Simulation summary

MgAgAs-type TiPtGe, +2% uniaxial deformation along [111], cell otherwise fixed by revPBE0 -> calculated VBM–CBM gap 2.22 eV
monoclinic MoP₂ [No. 12], keeping the NbP₂ lattice by HSE06 -> calculated VBM–CBM gap 0.00 eV; vs measured: unstrained MoP2 (orthorhombic Cmc21): band gap = 0 eV (metallic, no gap)
tetragonal CsMg₄Bi₃ [No. 123] by TASK -> calculated VBM–CBM gap 1.65 eV
cubic Mo₆IrCu [No. 200] by PBEsol -> calculated VBM–CBM gap 0.00 eV
YbAgRuSi2 [F222] by HSE06 -> calculated VBM–CBM gap 0.00 eV
tetragonal BaBe₂PAs [No. 107] by HSE06 -> calculated VBM–CBM gap 0.71 eV
monoclinic Na₂Hf₂O₅ [No. 12], [100] axis strained uniaxially by +0.75% by r2SCAN+D3(BJ) -> calculated VBM–CBM gap 4.08 eV
trigonal Ti₂TaS₅Se [No. 156], under 3 GPa pressure by HISS -> calculated VBM–CBM gap 0.00 eV
tetragonal Ca₂TeF₂ [No. 139], keeping the Sr₂TeF₂ lattice by N12-SX -> calculated VBM–CBM gap 1.93 eV
rhombohedral MgZn₄S₃Se₂ [No. 160], [11̄00] axis strained uniaxially by +3.6% by GW (G0W0@r2SCAN) -> calculated VBM–CBM gap 2.84 eV
hexagonal RbScO₂ [No. 194], under 6 GPa pressure by TPSSh -> calculated VBM–CBM gap 4.55 eV
YAl [Pm-3m] by HSEsol -> calculated VBM–CBM gap 0.00 eV
tetragonal Ti₄O₅ [No. 87] by r²SCAN -> calculated VBM–CBM gap 0.00 eV
orthorhombic InGaS₂Se [No. 36], [010] axis strained uniaxially by -2.25% by evGW@r2SCAN -> calculated VBM–CBM gap 2.72 eV
rhombohedral NaAgF₆ [No. 148] by evGW@r2SCAN -> calculated VBM–CBM gap 6.78 eV
Mo4Cu [I4/m], on the lattice of Mo4Ag by HISS -> calculated VBM–CBM gap 0.00 eV